Computed values

DFT (r2SCAN) run on Cd1 In2 La1 Zn1 (I4mm, #107) finished: room-temperature resistivity = 23 μΩ cm
Stillinger-Weber (force field) run on Cd2Hg3Se5 (R3m) finished: atomic volume = 28 A^3/atom
DFT (r2SCAN) run on Al1 Ca1 Fe3 Zn1 (P2/m, #10) finished: calculated band gap = 0.0 eV
rVV10 run on F2 N2 Zn1 (C2/m, #12), under an applied pressure of 0.5 GPa finished: change in cell volume = -2.295 %
HISS run on manganese ditelluride (P3̄m1, #164), in the VTe₂ lattice finished: net spin moment = 1.0 Bohr magnetons per atom
DFT-LDA run on Al3 N1 P2 (P3m1, #156) (remark: doubtful: it includes the strain energy of another functional's geometry) finished: heat of formation = -0.7 eV/atom
DFT (PBEsol) run on Pb2SnS2Te (P3m1) finished: bulk modulus = 55 GPa
r2SCAN+D3(BJ) run on Pt2 Se5 Te1 Ti1 (Cm, #8), under an applied pressure of 6 GPa (remark: without LO-TO splitting) finished: highest Γ-point phonon frequency = 329 cm^-1
DFT (PBEsol) run on MnRh (Pm-3m), +2.4% biaxial strain in the (110) plane finished: atomic volume = 14 A^3/atom; vs lab value: unstrained MnRh (Pm-3m): volume = 14.10 Å³/atom (diffraction)
DFT (r2SCAN) run on Sn2ZnO3 (P21/m) finished: heat of formation = -1.3 eV/atom
DFT (r2SCAN) run on ordered Ga₀.₆₂₅Al₀.₃₇₅N (R3m, #160) finished: atomic volume = 11 A^3/atom
DFT (r2SCAN) run on Ba2SrPbTe2S2 (P2/m) finished: atomic volume = 35 A^3/atom
r2SCAN+D3(BJ) run on HfZrTiS6 (P312) finished: atomic volume = 21 A^3/atom
PET-OMat-S (machine-learned potential) run on NbCoPb (F-43m) finished: lowest zone-center optical phonon frequency (negative if imaginary) = 170.9 cm^-1
DFT (r2SCAN) run on BaPdO3 (C2/m) (remark: doubtful) finished: electron effective mass = 1.16 mₑ
HISS run on Co1 N2 Ti4 Zn1 (Amm2, #38), +2.4% (010) biaxial strain, out-of-plane dimension fixed finished: calculated band gap = 0.0 eV
hybrid DFT (HSE06) run on Pt1 W4 (R3̄m, #166), in the V₄Pt lattice finished: calculated band gap = 0.0 eV
rev-vdW-DF2 run on As4 Hf1 Zr2 (I4̄2d, #122) (remark: doubtful: it includes the strain energy of another functional's geometry) finished: heat of formation = -0.9 eV/atom
PET-MAD-S 1.6 (machine-learned potential) run on Pb1 S6 Sn5 (C2/m, #12) finished: lowest zone-center optical phonon frequency (negative if imaginary) = -111.8 cm^-1
LAK run on Cl6 Hg1 In1 Tl1 (P312, #149) (remark: doubtful: it includes the strain energy of another functional's geometry) finished: heat of formation = -1.2 eV/atom
hybrid DFT (HSE06) run on Cs1 F5 K1 O1 Rb1 Ti1 (Imm2, #44) finished: heat of formation = -3.1 eV/atom
MS0 run on C3 Nb3 Zr1 (R3m, #160) finished: atomic volume = 13 A^3/atom
DFT (PBEsol) run on hcp Ba (P63/mmc), started as hcp finished: bulk modulus = 9 GPa; vs lab value: Ba (bcc, Im-3m): bulk modulus = 10.3 GPa
revPBE0 run on ordered Hg₀.₅Cd₀.₅Se₀.₅Te₀.₅ (I2₁2₁2₁, #24) finished: calculated band gap = 1.2 eV
DFT (PBEsol) run on ThCr2Si2-type BaZn₂P₂ finished: heat of formation = -0.7 eV/atom
MACE-MPA-0 (machine-learned potential) run on ordered Ga₁.₅Al₀.₅PN (Pm, #6) finished: bulk modulus = 81 GPa
HSEsol run on m-gallium(II) telluride finished: calculated minimum vertical band gap = 1.643 eV; vs lab value: band gap = 1.66 eV (layered, 300 K)
DFT (PBEsol) run on As1 In3 S3 (Cm, #8), uniaxial [001] strain of +4.5%, laterally clamped finished: lowest zone-center optical phonon frequency (negative if imaginary) = 31.63 cm^-1
PET-OMat-S (machine-learned potential) run on Cd3ZnTe4 (P3m1) (remark: without LO-TO splitting) finished: highest Γ-point phonon frequency = 169 cm^-1
DFT (r2SCAN) run on TaW3Mo2 (Cmm2) finished: heat of formation = 0.0 eV/atom
EAM (force field) run on elemental silver, under biaxial strain of -1.5% in the (111) plane finished: E(ε) − E(0) = 5.109 meV/atom, average in-plane normal stress (+ tensile, − compressive) = -3.327 GPa
MACE-MPA-0 (machine-learned potential) run on Ga2 N3 Sc1 Zr6 (C2/m, #12) finished: lowest zone-center optical phonon frequency (negative if imaginary) = 63.50 cm^-1